DFT results

[r2SCAN meta-GGA] Ba10InAl10Bi (Pmm2), +2.4% biaxial strain in the (001) plane, other dimensions held: density of states within about 0.4 eV of the Fermi energy = 0.457 states/eV per atom, strain energy = 8.653 meV/atom, mean in-plane stress (negative in compression) = 1.630 GPa
[PET-OMAD-S (machine-learned potential)] lithium-intercalated graphite (LiC6), +3% biaxial strain in the (0001) plane, other dimensions held: strain energy = 46.17 meV/atom, mean in-plane stress (negative in compression) = 27.16 GPa
[DFT (PBE)] BiPb2SbO6 (P4/mmm), at 4 GPa: V/N = 15.4 A^3/atom
[DFT (PBEsol)] tetragonal MgCdSi (#119): formation enthalpy = 0.29 eV atom⁻¹
[DFT (PBEsol)] elemental silicon: energy relative to the β-Sn phase = -186.5 meV/atom
[AM05] tetragonal Fe2Pt3Ni3 (#99), -2% uniaxial strain along [001]: density of states within about 0.2 eV of the Fermi energy = 0.907 states/eV per atom, spin polarization near EF = -53.93 %, maximum spin magnetic moment on a single atom = 2.987 Bohr magnetons
[PET-OMAD-S (machine-learned potential)] cubic KRbAu2 (#225): V/N = 31.0 A^3/atom
[PBE0] AlN (F-43m), +2% biaxial strain in the (111) plane: theoretical minimum direct energy gap = 5.569 eV [experiment: AlN (F-43m): smallest direct gap = 5.93 eV (film, spectroscopic ellipsometry)]
[CHGNet 0.3.0 (machine-learned potential)] cubic BaZrO3 (Pm-3m), +0.75% biaxial strain in the (001) plane: V/N = 15.6 A^3/atom [experiment: unstrained BaZrO3 (Pm-3m): volume = 14.73 Å³/atom (diffraction)]
[DFT (PBEsol)] rhombohedral Li2Ca4HgCd (#166): V/N = 27.3 A^3/atom
[PET-OMat-S (machine-learned potential)] orthorhombic Pt2GaBi (#59), -2% biaxial strain in the (001) plane: V/N = 20.2 A^3/atom
[r2SCAN meta-GGA] cubic Ta4FeTe4Se4 (#216) (remark: not the ground state): V/N = 25.2 A^3/atom
[LDA (VWN)] tetragonal FePtPd3Ni3 (#115), +2.25% shear strain between [001] and [100]: density of states within about 0.2 eV of the Fermi energy = 1.327 states/eV per atom, spin polarization near EF = -63.78 %, maximum spin magnetic moment on a single atom = 3.125 Bohr magnetons
[DFT (PBEsol)] orthorhombic PbCdSeTe (#38), at 8 GPa: lattice constant a = 5.672 Å, unit cell dimension b = 5.896 Å, lattice constant c = 5.988 Å, volumetric mass density = 8.726 g/cm3, mean nearest-neighbour distance = 2.803 Å, shortest Pb–neighbor distance in the first coordination shell = 2.849 Å
[PET-OMAD-S (machine-learned potential)] hexagonal LuRe6Sn6 (#191): formation enthalpy = 0.24 eV atom⁻¹
[r2SCAN meta-GGA] tetragonal Sn2GeSi (#115), +0.5% uniaxial strain along [110]: lattice constant a = 4.304 Å, lattice constant c = 6.043 Å, volumetric mass density = 5.015 g/cm3, mean nearest-neighbour distance = 2.622 Å, shortest Si–neighbor distance in the first coordination shell = 2.615 Å, maximum first-shell bond length around silicon = 2.615 Å